First-principles data

crystal & space group & case & method & remark & atomic volume [Å³ per atom] & expt. \\
\hline
Ir$_3$TiO$_8$ & Cmmm, #65 & -2% [001] uniaxial strain & SevenNet-0 (machine-learned potential) & - & 11.0 & - \\
W3Mo2 & C2/m & +2% biaxial strain in the (010) plane & EAM (force field) & - & 16.2 & - \\
Ge3ZrTi2O9 & P4/mmm & - & DFT-r2SCAN & - & 12.4 & - \\
TiMoSi2 & Pmm2 & +0.75% biaxial strain in the (001) plane & DFT-r2SCAN & - & 14.6 & - \\
Mn$_2$Mg$_2$N & P4/mmm, #123 & - & PET-OMat-S (machine-learned potential) & not the ground state & 14.2 & - \\
InSb & P4/mmm & - & DFT-PBE & - & 28.1 & InSb (F-43m): volume 34.12 Å³/atom (diffraction) \\
TiZrBa$_2$O$_6$ & P4/mmm, #123 & P = 12 GPa & DFT-PBEsol & - & 12.8 & - \\
SiGe & Pmma, #51 & -2.4% [001] uniaxial strain & GFN1-xTB (tight binding) & - & 22.9 & - \\